Computed values

PBE+D3(BJ) predicts that cesium hexabromoselenate (space group Fm-3m) has a formation energy from the elements of -1.2 eV/atom. HSE06@PBE gives Cd1 S1 Se1 Zn1 (space group P3m1) (applied [0001]–[11-20] shear of +2.25%) a calculated direct band gap of 1.417 eV. As measured, Cd0.5Zn0.5S0.5Se0.5 (wurtzite, P63mc) has a band gap of 2.45 eV (film, 300 K, optical transmission). GGA-PBEsol gives Co1 Ga2 Mn1 (space group I4/mmm) a V/N of 12 Å³/atom. When Co1 Ga2 Mn1 (Fm-3m) is measured, the volume is 12.47 Å³/atom (diffraction). GGA-PBEsol predicts that Al1 Ga1 In2 N4 (space group I-4) (biaxial ε_∥ = +3%, (001) plane) has a lattice parameter a of 4.874 angstrom, a lattice parameter c of 8.910 angstrom, a density of 6.000 g/cc, a mean distance to the closest neighbouring atom of 1.985 angstrom, a minimum distance from Al to its nearest neighbors of 1.911 angstrom and a longest center-to-vertex distance in the Al coordination polyhedron of 1.911 angstrom. WC gives Al1 C2 Pb1 Y6 (space group P4/mmm) (biaxial ε_∥ = -2%, (001) plane) a density of states at the Fermi energy of 0.307 states/eV per atom, a strain energy E_s of 13.10 meV atom⁻¹ and a mean biaxial stress (tension positive) of -4.673 GPa. MACE-MPA-0 (machine-learned potential) gives Al1 Ga4 In1 P6 (space group P3m1) a lowest zone-centre optic mode frequency (negative when imaginary) of 43.02 1/cm. SevenNet-l3i5 (machine-learned potential) gives La3 O10 Re2 (space group C2/m) (-2.25% equibiaxial strain in (001), other strain components zero) a strain energy E_s of 13.30 meV atom⁻¹ and a mean biaxial stress (tension positive) of -7.263 GPa. MACE-MPA-0 (machine-learned potential) gives TaNbCN (space group P4/mmm) (+2.4% biaxial strain in the (001) plane) a V/N of 11 Å³/atom. PET-OMat-S (machine-learned potential) gives NbCoCu (space group Imma) (remark: without LO-TO splitting) a top zone-centre optical mode of 366 1/cm. GGA-PBEsol predicts that Al1 As1 In1 Sb1 (space group P3m1) (+1% strain along [11-20], no Poisson relaxation) has a mean distance to the closest neighbouring atom of 2.615 angstrom, a minimum distance from Al to its nearest neighbors of 2.573 angstrom and a longest center-to-vertex distance in the Al coordination polyhedron of 2.672 angstrom. LDA predicts that Cu2 La1 Sb4 Y1 (space group P4mm) (ε_[100] = -1.2%, uniaxial) has a V/N of 23 Å³/atom. HSE predicts that a 2D sheet of ordered AlSe0.5S0.5 (remark: doubtful) has an ionization energy of 6.7 eV.